DFT (PBEsol) predicts that Ga in a dilute Ag–Ga alloy at 415 °C and −1.5 GPa (remark: positive pressure is hydrostatic tension) has a binding energy between a solute atom and a vacancy of 0.0684 eV and a ΔV_rel(solute) of -1.81 Å3.
r2SCAN meta-GGA predicts that cristobalite-type BAsO4 (I-4) has a volume per atom of 11 Å^3/atom. In the lab, it shows a volume of 11.26 Å³/atom (diffraction).
Quantum ESPRESSO (PBE) predicts that a 20-µm-thick zinc-blende BP drift layer with a doping concentration of 3×10¹⁵ cm⁻³ has an electrical breakdown voltage of 362 V, a peak electric field at breakdown of 0.646 MV/cm, an electric field for an electron ionisation coefficient of 10⁴ cm⁻¹ of 0.762 MV/cm and an electron drift velocity v_d at breakdown of 1.33 10⁷ cm/s.
r2SCAN+rVV10 predicts that indium oxybromide (001) (#59) has an ionisation potential from a semi-local functional of 7.51 eV and an E_vac − E_CBM (semilocal DFT) of 4.82 eV.
r2SCAN+rVV10 predicts that La3AsS3 (#17) has a magnetization M of 0.0 μ_B/atom.
Our DFT code (PBEsol) predicts that Si: silicon with 3 O and 1 Si added, structure 39cb1b has an energy change from the start of -1.82 eV.
r2SCAN meta-GGA predicts that thulium oxyorthosilicate (#14) has an enthalpy of formation of -3.7 eV/atom.
r2SCAN+rVV10 predicts that Th2TlC2Te2 (#14) has a volume per atom of 26 Å^3/atom.
Our DFT code (r2SCAN) predicts that Be-doped (10^18.4 cm⁻³) GaAs alloyed with 47% AlAs and grown at 450 °C with an anion share of 0.55 has a log10 hole carrier concentration (cm-3) of 18.26, an E_A − E_V of 0.0379 eV and a solute supersaturation Δμ of -0.302 eV.
VASP (PBEsol) gives CuAlS2:Zn ([Zn] = 10^17 cm⁻³, growth temperature 500 °C, anion share 1, Cu share 1) a log10 hole carrier concentration (cm-3) of 19.61, an E_A − E_V of 0.215 eV, a log10 of the compensating charge density in cm⁻³ of 14.38 and a solute supersaturation Δμ of -0.584 eV.
r2SCAN meta-GGA predicts that Lu3NiGa (C2/m) has a crystallographic density D_x of 9.86 g/cm³, an energy relative to competing phases of 40 meV per atom, a cohesive energy of 4.55 eV/atom and a total DOS at the Fermi energy of 0.63 per eV per atom.
r2SCAN meta-GGA gives Ag2BeCl4 (Fd-3m) a hole self-trapping energy of 0.48 eV, an energy of the self-trapped hole level above the valence band maximum of 1.27 eV and a hole polaron hopping barrier of 0.12 eV.